{"formula": "Eu2NbC2", "sg": "P42/mnm", "xc": "PBE+U", "volume [Å³/atom]": 19.8}
{"formula": "GeRuSi", "sg": "F-43m", "xc": "DFT-PBEsol", "density of states within about 0.2 eV of the Fermi level [states/eV per atom]": 0.765, "mean Fermi velocity [10⁵ m/s]": 4.812}
{"formula": "HfSe2 (hafnium(IV) selenide)", "sg": "P63/mmc, no. 194", "xc": "rVV10", "volume [Å³/atom]": 25.8}
{"formula": "4H-elemental silicon", "xc": "DFT-PBEsol", "shear modulus (Hill average) [GPa]": 60.82, "Young's modulus (Hill average) [GPa]": 150.1, "elastic constant C11 [GPa]": 183.7, "elastic constant C12 [GPa]": 56.03, "elastic constant C13 [GPa]": 40.99, "experimental value": "Si (Fd-3m): shear modulus 66.5 GPa, Young's modulus 169 GPa (single crystal, bulk crystal)"}